Computed values

compound & space group & case & functional & remark & result & expt. \\
\hline
Hf4GaSe8 & F-43m & at the lattice parameters of Hf4GaS8 & AM05 & - & density of states within about 0.4 eV of the Fermi level 0.367 states/eV per atom & - \\
TiTaCo5Pt & Pmm2 & - & HSE & - & bulk modulus 264 GPa & - \\
C8H6BrN3O2 & P-1 & - & PET-MAD-S 1.6+D3(BJ) (machine-learned potential) & - & volume 10.8 Å³/atom & volume 11.27 Å³/atom (298 K, diffraction) \\
FeCoNi3 & Imm2 & - & GGA-PBEsol & - & lattice constant a 2.448 Å; lattice constant b 3.510 Å; lattice constant c 12.27 Å; density 9.164 g/cm³; mean distance to the nearest neighbour 2.434 Å & - \\
Ru4PtGa5 & P4/mmm & - & HSE & - & bulk modulus 222 GPa & - \\
Cd2SnPbPAs3 & P1 & - & GGA-PBEsol & - & calculated band gap 0.00 eV & - \\
Ag2CuAl4 & R3m & -3% biaxial strain in the (0001) plane & r²SCAN & - & density of states within about 0.2 eV of the Fermi level 0.268 states/eV per atom; mean in-plane stress, positive in tension -5.826 GPa & - \\
A15 Cr3Si & - & ε_biax = +2% in the (001) plane & MACE-MPA-0 (machine-learned potential) & - & volume 11.7 Å³/atom & unstrained Cr3Si (Pm-3n): volume 11.81 Å³/atom (diffraction) \\
KNaTa2O6 & Amm2 & ε_biax = +3% in the (100) plane & GGA-PBEsol & - & volume 13.1 Å³/atom & - \\
CaAl2O4 & P2_1/m & - & HSE & - & volume 10.3 Å³/atom & CaAl2O4 (P21/c): volume 12.76 Å³/atom (diffraction) \\
Hg2Zn5S7 & I-4m2 & ε_biax = -3% in the (001) plane & r2SCAN+D4+SOC & - & volume 20.4 Å³/atom & - \\
KHgN3O6 & R3 & - & GGA-PBEsol & - & volume 14.7 Å³/atom & - \\
TaC2 & P6/mmm & - & SCAN & - & formation energy 1.45 eV/atom & - \\
YPd2Sn2 & P4/nmm & - & HSE & - & formation energy -0.87 eV/atom & - \\
rock-salt CuO & - & - & LDA+U & - & bulk modulus 227 GPa & - \\
Cd2SnSe3S & Cm & - & GGA-PBEsol & - & hole mass (harmonic mean over directions) 0.308 m_e & - \\
Ga2AlAs3 & Cmc21 & -1.5% uniaxial strain along [100] & r²SCAN & - & volume 22.6 Å³/atom & - \\
Ti5WMn4 & P4/mmm & pressurized to 4 GPa & r²SCAN & - & lattice constant a 2.954 Å; lattice constant c 15.28 Å; density 8.011 g/cm³; mean distance to the nearest neighbour 2.551 Å & - \\
Cs2TlAlCl6 & Fm-3m & ε_biax = -0.75% in the (111) plane & TASK & doubtful & electron effective mass 0.48 m_e & - \\
Nb2Mn & I4/mmm & - & r2SCAN+SOC & - & calculated band gap 0.00 eV & - \\
C10H6S2 & P-1 & pressurized to 0.5 GPa & GW (G₀W₀@r2SCAN) & - & calculated band gap 4.40 eV & - \\
AgHg2InSe2S2 & Cm & - & r²SCAN & - & volume 27.0 Å³/atom & - \\
BaHfN2 & P4/nmm & - & MS2 & doubtful & hole mass (harmonic mean over directions) 0.496 m_e & - \\
CaAu4In2 & I4/mmm & - & WC & doubtful: it includes the strain energy of another functional's geometry & formation energy -0.42 eV/atom & - \\